Simulation summary

GFN1-xTB (tight binding) run on Ge3Sn (space group P2_1/m, #11), (001) plane strained biaxially by +1.6% finished: mean atomic volume = 26 Å^3/atom
PBEsol+D3(BJ)-ATM run on zirconium germanate (space group I-4m2, #119), (110) plane strained biaxially by +1.5% finished: mean atomic volume = 12 Å^3/atom; vs observed: unstrained ZrGeO4 (I41/a): volume = 10.41 Å³/atom (diffraction)
DFT (PBE) run on TiSiC2 (space group R3m, #160) finished: mean atomic volume = 12 Å^3/atom
PET-OMat-S+D3(BJ) (machine-learned potential) run on Ge2CO6 (space group C222, #21) finished: mean atomic volume = 13 Å^3/atom